We ran r²SCAN on CaYNi4Si4 (P4/mmm) and found that its computed band gap is 0.0 eV. When RhTaO4 (Pbcn) is calculated with HSEsol, the computed band gap is 2.2 eV. When Ti16Ge8O47Te (P1) is calculated with HSE, the computed band gap is 3.8 eV. When orthorhombic ZnGeN2 (Pna21) is calculated with HSE, the computed band gap is 3.3 eV. Measurements on ZnGeN2 (Pna21) find a band gap of 3.4 eV (direct). When MoIn15Al16Sb32 (P-42m) is calculated with r²SCAN, the computed band gap is 0.2 eV. We ran HSE on 2H-WTe2 (P63/mmc) and found that its computed band gap is 1.2 eV. In the lab, WTe2 (1T', 6-layer polytype) shows a band gap of 0.06 eV (quantum spin Hall monolayer on bilayer graphene/6H-SiC, ARPES). When CaTh(PO4)2 (Pnma) is calculated with HSE, the computed band gap is 7.1 eV. When BaAlGeN3 (Cc) is calculated with HSE, the computed band gap is 4.2 eV. When Sr3Ca2As2Te2 (R-3m) is calculated with HSE, the computed band gap is 2.3 eV. When ZnGa4As4Te (I-4) is calculated with HSE, the computed band gap is 1.4 eV. We ran HSE on Dy2O3 (R-3m) (remark: 4f levels left out) and found that its computed band gap is 5.0 eV. Experimentally, Dy2O3 (Ia-3) has a band gap of 5.0 eV. We ran r²SCAN on NbV3O10 (P21) and found that its computed band gap is 2.1 eV. When CsTaO3 (Pbcm) is calculated with HSE, the computed band gap is 5.8 eV. When CaFe2Al8Si2 (Cmcm) is calculated with HSE, the computed band gap is 0.0 eV. We ran HSE on Cu2WTe4 (I-42m) and found that its computed band gap is 1.1 eV. We ran r2SCAN+U on BaAg23ZnNi7F48 (P-1) and found that its computed band gap is 0.2 eV. We ran HSE on ZnIn2GeN4 (I-4) and found that its computed band gap is 1.5 eV. When Sr4SnO6 (R-3c) is calculated with r2SCAN+rVV10, the computed band gap is 3.8 eV. We ran G0W0 with spin-orbit coupling on ordered TlBr0.25Cl0.75 (Im-3m) and found that its computed band gap is 2.9 eV. When Ba3Mg4Ir4 (I4/mmm) is calculated with r2SCAN+rVV10, the computed band gap is 0.0 eV. When La2Ti2SiO9 (C2/m) is calculated with HSE, the computed band gap is 4.3 eV. When Pd2Sc23Ga7O48 (P1) (start: r²SCAN) is calculated with GW (G₀W₀@r2SCAN), the computed band gap is 3.1 eV. When Cs2KYH6 (P4/mmm) is calculated with HSE, the computed band gap is 1.2 eV. We ran HSE on rhombohedral Bi2Te3 (R-3m) and found that its computed band gap is 0.9 eV. Experiment gives it a band gap of 0.13 eV (rhombohedral tetradymite, earlier experiments).